First-principles data

Task: estimate the DFT-r2SCAN result for FeNi3 (Pmmn, no. 59) (-2% biaxial strain in the (001) plane).
Answer: magnetization M 1.2 μB/atom
As measured, unstrained FeNi3 (Cu3Au type, Pm-3m) has a saturation moment per atom of 1.2 μB (0 K, ordered state).

Q: What does DFT-r2SCAN give for Br2CrFGa (P4/mmm, no. 123) (spins ferromagnetic)?
A: The magnetization M is 0.8 μB/atom.

Task: estimate the DFT-PBEsol result for h-Fe3O4 (Cmcm, no. 63) (at 15 GPa) (remark: not the ground state).
Answer: magnetization M 1.2 μB/atom
As measured, Fe3O4 (cubic, Fd-3m) at ambient pressure has a saturation moment per atom of 0.571 μB (low temperature).

Task: estimate the DFT-r2SCAN result for Bi2CeLaNi2 (P-4m2, no. 115).
Answer: magnetization M 0.2 μB/atom

Q: What does DFT-HSE06 give for F6MoPb (P312, no. 149) (+1.5% uniaxial strain along [0001])?
A: The magnetization M is 0.2 μB/atom.

Q: What does DFT-PBEsol give for Fe3NiO6 (Cmmm, no. 65) (remark: not the ground state; doubtful: the cells may be in different spin or electronic states, so their differences needn't come from the stated change)?
A: The magnetization M is 0.4 μB/atom.

Q: What does OFR2 give for L21 AlCo2Zr (on the lattice of ZrCo2Ga)?
A: The magnetization M is 0.2 μB/atom.
Experimentally, unstrained AlCo2Zr (L2_1, Fm-3m) has a saturation moment per atom of 0.15 μB.

Q: What does LAK give for Al4FeNiRu2 (P4mm, no. 99)?
A: The magnetization M is 0.3 μB/atom.

Task: estimate the DFT-r2SCAN result for Co4EuP3 (P4/mmm, no. 123) (+2% biaxial strain in the (001) plane).
Answer: magnetization M 0.9 μB/atom

Q: What does DFT-r2SCAN give for Ru3Ni7 (C2/m)?
A: The magnetization M is 1.0 μB/atom.

Q: What does DFT-PBEsol give for Li14Mn2O9 (P-3, no. 147) (+1% biaxial strain in the (0001) plane)?
A: The magnetization M is 0.4 μB/atom.

Task: estimate the optB86b-vdW result for CrN (I4/mmm) (+2% biaxial strain in the (110) plane).
Answer: magnetization M 0.0 μB/atom

Q: What does WC give for Fe3Rh (Fm-3m, no. 225)?
A: The magnetization M is 2.2 μB/atom.
As measured, Fe0.75Rh0.25 (alloy) has a saturation moment per atom of 2.39 μB (0 K).

Task: estimate the N12-SX result for AsSeU (I4/mmm, no. 139).
Answer: magnetization M 0.7 μB/atom
Experiment gives AsSeU (P4/nmm) a saturation moment per atom of 0.43 μB (4.2 K, spontaneous moment from easy-axis magnetisation).

Task: estimate the DFT-PBEsol result for Ag10Mn (C2/m, no. 12).
Answer: magnetization M 0.4 μB/atom

Q: What does DFT-HSE06 give for EuGa6Ni (P4/mmm, no. 123)?
A: The magnetization M is 0.9 μB/atom.

Q: What does DFT-PBEsol give for Co8Fe4Si3Sn (Pm-3m, no. 221)?
A: The magnetization M is 1.3 μB/atom.

Task: estimate the PBEsol+SOC result for CoPt (P-3m1, no. 164).
Answer: magnetization M 1.0 μB/atom
Experimentally, CoPt (tetragonal, P4/mmm) has a saturation moment per atom of 1.18 μB.

Q: What does DFT-PBEsol give for Sc4Se3Ti (Cmmm, no. 65) (remark: not the ground state)?
A: The magnetization M is 0.4 μB/atom.

Q: What does MS2 give for MnPtSe4 (C2/m, no. 12)?
A: The magnetization M is 0.5 μB/atom.

Q: What does MGGAC give for Ir6MnTa (P4/mmm, no. 123) (spins up-up-down)?
A: The magnetization M is 0.2 μB/atom.

Task: estimate the DFT-PBEsol result for Mn2NiPdSb2 (R3m, no. 160) (+2% biaxial strain in the (0001) plane).
Answer: magnetization M 1.3 μB/atom

Task: estimate the HSEsol result for B35 FeGe.
Answer: magnetization M 1.3 μB/atom
When FeGe (cubic B20, P213) is measured, the saturation moment per atom is 0.5 μB.

Task: estimate the DFT-r2SCAN result for CrO6RuTl (P-31m, no. 162).
Answer: magnetization M 0.5 μB/atom

Q: What does DFT-PBEsol give for Mn3Pt5 (P2/m, no. 10)?
A: The magnetization M is 0.0 μB/atom.

Q: What does DFT-r2SCAN give for Ge2IrMn2Sc3Sn (Amm2, no. 38)?
A: The magnetization M is 0.8 μB/atom.

Task: estimate the SCAN+rVV10 result for CrHf3N4 (R-3m, no. 166).
Answer: magnetization M 0.3 μB/atom

Task: estimate the BEEF-vdW result for Fe6N2NiPt (P4/mmm, no. 123) (P4/mmm order with 67% unlike pairs).
Answer: magnetization M 1.6 μB/atom

Task: estimate the optB86b-vdW result for PdSnU (P63/mmc, no. 194).
Answer: magnetization M 0.9 μB/atom

Q: What does DFT-r2SCAN give for B4CoFe4Pd3 (Amm2, no. 38) (on the lattice of Fe4CoNi3B4)?
A: The magnetization M is 0.9 μB/atom.

Q: What does LDA (VWN) give for Bi2Mn6Ni (P-62m, no. 189) (remark: not the ground state)?
A: The magnetization M is 2.2 μB/atom.

Q: What does HSE03 give for S2SeSnTeV (Cm, no. 8) (on the lattice of NbSnTeS2Se)?
A: The magnetization M is 0.2 μB/atom.